| crystal | space group | case | functional | remark | result | measured |
|---|---|---|---|---|---|---|
| SiSn | I212121 | - | r²SCAN | - | shear modulus (Hill average) 41.69 GPa; Young's modulus (Hill average) 102.8 GPa; Poisson's ratio (Hill average) 0.233; Vickers hardness (empirical estimate) 6.295 GPa; longitudinal speed of sound in a polycrystal 5.133 km/s | - |
| In2PAs | No. 156 | - | r²SCAN | - | volume 27 Å³/atom | - |
| TaNbO5 | No. 31 | +1.6% biaxial strain in the (001) plane | PBE | - | energy relative to the unstrained cell 5.055 meV/atom; mean in-plane stress, positive in tension 3.695 GPa | - |
| Na6S5O | No. 157 | -1.5% biaxial strain in the (0001) plane, other dimensions held | PBEsol | without LO-TO splitting | highest zone-center phonon frequency 680 cm-1 | - |
| Ge2SiN4 | P21/m | -0.75% biaxial strain in the (001) plane | PBEsol | - | volume 12 Å³/atom | - |
| HfTaN2 | No. 123 | - | PBE | - | formation energy -1.3 eV/atom | - |
| Ga4Se3S | No. 156 | - | MACE-MPA-0+D3(BJ) (machine-learned potential) | - | elastic constant C44 12.61 GPa; Poisson's ratio (Hill average) 0.254 | - |
| NbSe2 | - | sheet | r²SCAN | - | density of states within about 0.2 eV of the Fermi level 0.669 states/eV per atom | - |
| TiRuIr2O8 | No. 47 | +2% biaxial strain in the (001) plane | MACE-MPA-0 (machine-learned potential) | - | energy relative to the unstrained cell 13.24 meV/atom; mean in-plane stress, positive in tension 9.374 GPa | - |
| Ta2NbSi6 | No. 21 | +2.4% uniaxial strain along [010], other dimensions held | PET-MAD-S 1.6 (machine-learned potential) | - | energy relative to the unstrained cell 7.900 meV/atom; uniaxial stress, positive in tension 7.211 GPa | - |
| Mg2Zn3O5 | No. 160 | -3% biaxial strain in the (10-10) plane | rigid-ion Morse (force field) | - | volume 12 Å³/atom | - |
| InGaS3 | R3c | +3% biaxial strain in the (0001) plane | GW (G0W0 from PBEsol) | - | computed smallest direct gap 0.713 eV | unstrained InGaS3 (P61): band gap = 2.73 eV (imaging spectroscopic ellipsometry) |
| rutile TiO2 | P42/mnm | +1.5% biaxial strain in the (001) plane, other dimensions held | r²SCAN | - | lowest optical phonon at the zone centre (negative if imaginary) 18.72 cm⁻¹ | - |
| Ge4TeSe3 | R3m | at 8 GPa | MS2 | - | volume 20 Å³/atom | - |
| GeSiN2O | No. 4 | -2.4% biaxial strain in the (001) plane | HSE06@PBE | - | computed band gap 5.5 eV | - |
| rocksalt AlAs | No. 225 | - | PBE+D3(BJ) | without LO-TO splitting | highest zone-center phonon frequency 202 cm-1 | AlAs (zinc blende, F-43m): highest zone-centre phonon = 363 cm⁻¹ (Raman) |